Calculated properties

With PET-OMat-S (machine-learned potential), we obtain for YCuC [P42/mmc] a mean atomic volume of 16 A^3/atom.

Calculations on GaSH [P1] with HSE06+D3(BJ) yield a theoretical Eg of 3.1 eV.

With r2SCAN, we obtain for AlHg2CuTe4 [Pmn21, #31] (remark: doubtful: two programs disagree under PBEsol) a k at 589 nm of 1.139.

With rVV10, we obtain for neptunium monophosphide [Pm-3m, #221] an E_f of -0.8 eV/atom.

Calculations on YLuBi2 [P4/mmm] (on the lattice of YUBi2) with LDA (VWN) yield a theoretical Eg of 0.0 eV.

Calculations on C6H10INO2 [P-1, #2] with rVV10 (remark: doubtful: the cell isn't fully relaxed) yield a mean atomic volume of 10 A^3/atom. In experiments on it, the volume is 10.57 Å³/atom (293 K, diffraction).

With PET-OMAD-S (machine-learned potential), we obtain for SnGeC4 [P3m1, #156] (remark: without LO-TO splitting) a highest optical phonon frequency at Γ of 1224 cm^-1.

Calculations on FeScSi [Pnma, #62] with HSE06 yield an E_f of -0.3 eV/atom.

With PBEsol, we obtain for Cu3NbS4 [I-42m] (on the lattice of Cu3NbSe4) a theoretical Eg of 0.3 eV.

Calculations on In6Al3GaP10 [Pm] (-4.5% biaxial strain in the (100) plane) with GLLB-SC yield a theoretical Eg^dir of 1.772 eV.

With TPSSh, we obtain for Ne [Im-3m] (at 1.5 GPa) a theoretical Eg of 14.3 eV. When Ne (solid) at ambient pressure is measured, the band gap is 21.58 eV (from exciton series limit, J=3/2).

With r2SCAN, we obtain for TiZnCl6 [Fm-3m, #225] (remark: doubtful) a hole eff. mass (directional harmonic avg.) of 1.323 m₀.

With RS-DDH, we obtain for Ca2MgTe3 [Immm] a theoretical Eg of 2.4 eV.

Calculations on Ga4N2PAs [Cm, #8] with RPA@r2SCAN yield an E_f of -0.2 eV/atom.

Calculations on RhSrBaGe [R3m, #160] ((0001)-plane biaxial strain: -3%) with optB88-vdW yield a near-Fermi-level density of states (DOS, window half-width ≈ 0.2 eV) of 0.980 states/eV per atom.

Calculations on CsBH2F2 [P1, #1] with LDA yield an E_f of -1.8 eV/atom.